First-principles data

The (112̄0) face of rhombohedral VPd₂Au (R3m) (5.5 Å thick film) was studied in DFT (r2SCAN) (remark: doubtful), where its magnetization M equals 0.09 μB per atom.

Ni3Ga7 (Im-3m) was studied in hybrid DFT (HSE06), where its D(E) averaged from about 0.4 eV below to about 0.4 eV above EF equals 0.191 states/eV per atom.

The (100) face of orthorhombic Ga₂MnWO₈ (Cmmm) (9.5 Å thick film) was studied in hybrid DFT (HSE06), where its IP equals 7.65 eV.

Within r2SCAN+SOC, the (101̄0) face of trigonal Ba₂Ag (P3̄m1) (16.4 Å thick film) is found to have a work function of 2.24 eV.

Within r2SCAN+rVV10, a sheet of Si2Te3 (P-31m) (3 layers) is found to have a mean nearest-neighbor separation of 2.533 Å, a geometric thickness (center to center of the outermost atoms) of 17.79 Å and an average interlayer distance d of 7.078 Å.

Within r2SCAN+D3(BJ), a neutral tungsten monovacancy (next to 4 S and 2 Se) in orthorhombic WSSe (Pmma) (supercell size: 24 atoms, reference: pure elements) is found to have a formation energy of 5.89 eV.

Manganese at the scandium position (14-fold site) in orthorhombic Mg₅Sc₃ (Cmmm) (1 of 12 replaced) was studied in r2SCAN+rVV10 (remark: doubtful), where its total spin moment ms of the cell equals 2.595 Bohr magnetons.

Within hybrid DFT (HSE06), orthorhombic K₂Ag₂GeS₄ (Fddd) is found to have an atomic volume of 25.7 Å³ per atom. Experimentally, K2Ag2GeS4 (C2/c) has a volume of 24.66 Å³/atom (diffraction).

YbCeSe3 (Cmcm) was studied in DFT (r2SCAN), where its D(E) averaged from about 0.2 eV below to about 0.2 eV above EF equals 1.933 states/eV per atom.

Tantalum at the vanadium position in scheelite-type lutetium orthovanadate (I4₁/a) (1 of 4 replaced) was studied in hybrid DFT (HSE06), where its theoretical largest gap near EF equals 4.256 eV and its theoretical energy gap between occupied and unoccupied states equals 4.256 eV. Experimentally, undoped LuVO4 (I41/amd) has a band gap of 3.76 eV (optical absorption).

The (010) face of orthorhombic HfZrSn (Pnma) (9.6 Å thick film) was studied in DFT (PBEsol), where its D(E) averaged from about 0.2 eV below to about 0.2 eV above EF equals 1.208 states/eV per atom.

SrCaGe4O10 (P1) was studied in MACE-MPA-0 (machine-learned potential), where its G_VRH equals 33.40 GPa, its VRH-averaged elastic modulus E equals 92.11 GPa, its highest Gamma-point phonon wavenumber of the calculated cell equals 785.0 cm⁻¹, its Voigt-Reuss-Hill Poisson ratio ν_VRH equals 0.379, its isotropic aggregate VP equals 5.897 km/s and its transverse wave speed cT in a polycrystalline solid equals 2.606 km/s.

trigonal Pt₂AuTe₃ (P3̄m1) was studied in DFT (PBEsol), where its D(E) averaged from about 0.4 eV below to about 0.4 eV above EF equals 0.398 states/eV per atom, its G_VRH equals 24.29 GPa, its VRH-averaged elastic modulus E equals 66.19 GPa, its elastic stiffness c11 equals 121.5 GPa, its elastic stiffness c12 equals 57.92 GPa and its elastic stiffness c13 equals 65.88 GPa.

monoclinic ordered HfTa₀.₂₅Nb₀.₇₅N₂ (Pm) was studied in r2SCAN+rVV10+SOC, where its D(E) averaged from about 0.4 eV below to about 0.4 eV above EF equals 0.248 states/eV per atom.

Within DFT (r2SCAN), tetragonal HfTa₄N₄ (I4/m) is found to have a D(E) averaged from about 0.4 eV below to about 0.4 eV above EF of 0.375 states/eV per atom.

The (110) face of monoclinic germanium dioxide (C2/m) (11.3 Å thick film) was studied in DFT (r2SCAN), where its surface energy σ equals 1.89 J/m^2.

Arsenic at the silicon position (5-fold site) in tetragonal SrPdSi₃ (I4mm) (1 of 27 replaced) was studied in SevenNet-l3i5 (machine-learned potential), where its substitution energy E_sub equals -0.08 eV.

Phosphorus at the oxygen position (site 1 of 3) in tetragonal Mg₅ZnO₆ (P4̄m2) (1 of 12 replaced) was studied in hybrid DFT (HSE06), where its c equals 5.625 Å, its mean dopant–neighbour distance over the 4 closest atoms equals 2.383 Å and its relative variation of the volume per atom equals 6.451 %.

orthorhombic Ti₂VAu (Ama2) was studied in N12, where its D(E) averaged from about 0.4 eV below to about 0.4 eV above EF equals 1.082 states/eV per atom.

A neutral selenium monovacancy (site 1 of 4) in monoclinic MoVS₂Se₂ (Pm) (supercell of 24 atoms) was studied in r2SCAN+D3(BJ), where its mean radial displacement of the defect's first coordination shell (positive outward) equals 0.245 Å and its largest atomic shift in the host crystal equals 0.521 Å.

Within vdW-DF2, a neutral fluorine interstitial defect in orthorhombic In₂AlN₂As (Imm2) (supercell of 30 atoms) is found to have a D(E) averaged from about 0.4 eV below to about 0.4 eV above EF of 0.092 states/eV per atom.

rhombohedral La₂YGa₆ (R3̄m) was studied in AM05, where its theoretical bandgap equals 0.00 eV.

Within DFT (PBEsol), the (010) face of orthorhombic Sc₅BiTe₄ (Immm) (11.7 Å thick film) is found to have a D(E) averaged from about 0.2 eV below to about 0.2 eV above EF of 0.684 states/eV per atom.

Within hybrid DFT (HSE06), tetragonal CsIF (I4/mmm) is found to have a theoretical bandgap of 3.02 eV.